With MACE-MPA-0 (machine-learned potential), we obtain for tetragonal Sr$_{2}$BiTaO$_{6}$ (strontium bismuth tantalum oxide) (P4/mmm, No. 123) a volume of 15.6 Å³/atom.
With B3LYP, we obtain for tetragonal BaPbZr$_{2}$O$_{6}$ (barium lead zirconium oxide) (P4/mmm, No. 123) a computed band gap of 4.94 eV.
With DFT-LDA, we obtain for orthorhombic Mo$_{3}$NbC$_{3}$Si (Immm, No. 71) a density of states within about 0.2 eV of the Fermi level of 0.680 states/eV per atom.
With DFT-LDA, we obtain for cubic aluminum (Al) (Fm$\bar{3}$m, No. 225) an elastic constant C44 of 38.80 GPa. Experiment gives it a C44 of 29 GPa (face-centred cubic, literature experiment).
With PBE+D3(BJ), we obtain for trigonal In$_{4}$Te$_{2}$SeS (P3m1, No. 156) ((0001)-plane biaxial strain: -1.5%, cell clamped out of plane) an energy relative to the unstrained cell of 4.208 meV/atom and a mean in-plane stress, positive in tension of -1.241 GPa.
With DFT (PBE), we obtain for hexagonal Hf$_{9}$ReMn$_{3}$As (hafnium rhenium manganese arsenide) (P6$_{3}$/mmc, No. 194) a largest spin moment on one atom of 1.280 μB.
Calculations on tetragonal titanium aluminide (TiAl) (P4/nmm, No. 129) ([100] axis strained uniaxially by -1%) with DFT (r2SCAN) yield a lowest optical phonon at the zone centre (negative if imaginary) of 104.8 cm⁻¹.
With PBE+U, we obtain for CsK2CrO3 (Cmcm) a formation energy of -1.71 eV/atom.
With PET-MAD-S 1.6 (machine-learned potential), we obtain for tetragonal Pb$_{2}$CdSn$_{2}$Te$_{5}$ (lead cadmium tin telluride) (P4mm, No. 99) a formation energy of -0.21 eV/atom.
With DFT (PBE), we obtain for RhPt2Te6 (C2/m) a density of 9.157 g/cm³, a mean distance to the nearest neighbour of 2.684 Å, a lattice constant a of 21.10 Å, a lattice constant b of 4.056 Å, a lattice constant c of 5.334 Å and a β of the conventional cell of 90.06 °.
With GFN1-xTB (tight binding), we obtain for monoclinic Pb$_{5}$CdTe$_{6}$ (lead cadmium telluride) (C2/m, No. 12) (+2% axial strain along [100] at fixed cross-section) an energy relative to the unstrained cell of 4.759 meV/atom and a uniaxial stress, positive in tension of 2.425 GPa.
With DFT (PBEsol), we obtain for tetragonal SnSb$_{2}$Te$_{4}$ (I$\bar{4}$m2, No. 119) (-3% axial strain along [001] at fixed cross-section) a mean distance to the nearest neighbour of 2.994 Å, a shortest distance from Te to its first shell of neighbours of 2.945 Å and a longest distance from Te to its first shell of neighbours of 3.059 Å.
Calculations on HfNbN2 (P-6m2) with DFT (r2SCAN) yield a density of states within about 0.2 eV of the Fermi level of 0.340 states/eV per atom and a mean Fermi velocity of 4.592 10⁵ m/s.
With PBEsol+SOC, we obtain for tetragonal zirconium(IV) sulfide (ZrS$_{2}$) (P4$_{2}$/nmc, No. 137) a computed smallest direct gap of 0.740 eV.
With PET-OMat-S (machine-learned potential), we obtain for HfTa2W2Cr (C2/m) a shear modulus (Hill average) of 69.48 GPa and a Young's modulus (Hill average) of 187.2 GPa.
With DFT (PBEsol), we obtain for trigonal lutetium oxyselenide (Lu$_{2}$O$_{2}$Se) (P$\bar{3}$m1, No. 164) a static dielectric constant of 13.6.
With DFT (PBE), we obtain for a two-dimensional (2D) nanosheet of WV$_{2}$MoO$_{10}$ (tungsten vanadium molybdenum oxide) a largest spin moment on one atom of 0.889 μB.
With revPBE, we obtain for rhombohedral In$_{3}$ScO$_{6}$ (indium scandium oxide) (R3, No. 146) (remark: doubtful) a hole mass (harmonic mean over directions) of 2.001 m_e.
Calculations on monoclinic BaZr$_{2}$O$_{5}$ (barium zirconium oxide) (C2/m, No. 12) with DFT (PBE) yield a formation energy of -3.28 eV/atom.
With optB86b-vdW, we obtain for cubic cesium tin tribromide (Pm$\bar{3}$m, No. 221) (under biaxial strain of +1% in the (110) plane) a computed smallest direct gap of 0.564 eV.
Calculations on orthorhombic magnesium silicon nitride (Pna2$_{1}$, No. 33) (under +6.75% shear between [010] and [001]) with DFT-LDA yield a mean distance to the nearest neighbour of 1.813 Å, a shortest distance from N to its first shell of neighbours of 1.713 Å and a longest distance from N to its first shell of neighbours of 1.762 Å.
Calculations on orthorhombic InCuO (indium copper oxide) (Cmme, No. 67) (under 15 GPa) with DFT (PBEsol) yield a lattice constant a of 5.929 Å, a lattice constant b of 8.822 Å, a lattice constant c of 3.042 Å, a density of 8.113 g/cm³, a mean distance to the nearest neighbour of 1.977 Å and a shortest distance from In to its first shell of neighbours of 2.247 Å.
Calculations on orthorhombic TlGaPAs (Pmm2, No. 25) with PET-MAD-S 1.6 (machine-learned potential) yield a lowest optical phonon at the zone centre (negative if imaginary) of 51.68 cm⁻¹.
Calculations on PbSrTi2O6 (I-42m) with revPBE (remark: doubtful) yield a hole mass (harmonic mean over directions) of 1.628 m_e.
With DFT (PBEsol), we obtain for perovskite lutetium chromite (under 9 GPa) (remark: not the ground state) a change in volume of -3.831 %.
With DFT (r2SCAN), we obtain for tetragonal HfV$_{2}$H$_{4}$ (hafnium vanadium hydride) (I4$_{1}$/a, No. 88) (under biaxial strain of -0.5% in the (001) plane) a strain normal to the (001) plane of 0.557 %.
Calculations on SnSiO4 (Cmmm) (-3% biaxial strain in the (001) plane) with DFT (r2SCAN) (remark: without LO-TO splitting) yield a highest zone-center phonon of 923 cm-1.
Calculations on 3C-silicon carbide (under biaxial strain of -0.5% in the (001) plane) with HSE06@PBE yield a computed smallest direct gap of 5.766 eV. As measured, unstrained SiC (3C, F-43m) has a smallest direct gap of 6.0 eV (298 K).
With DFT (PBEsol), we obtain for monoclinic Ag-Cu-Al compound Ag$_{2}$Cu$_{3}$Al$_{3}$ (C2/m, No. 12) (under 4 GPa) a density of states within about 0.2 eV of the Fermi level of 0.221 states/eV per atom.
Calculations on orthorhombic Ag$_{2}$Na$_{2}$Cl$_{3}$Br (Pmm2, No. 25) (under biaxial strain of +0.8% in the (001) plane) with DFT (PBE) yield a volume of 23.7 Å³/atom.
With WC, we obtain for rhombohedral Hf$_{2}$ZrCN (R3m, No. 160) (under biaxial strain of -1.5% in the (0001) plane) a density of states within about 0.2 eV of the Fermi level of 0.723 states/eV per atom.
Calculations on In2NP (P-4m2) with revPBE yield a volume of 21.7 Å³/atom.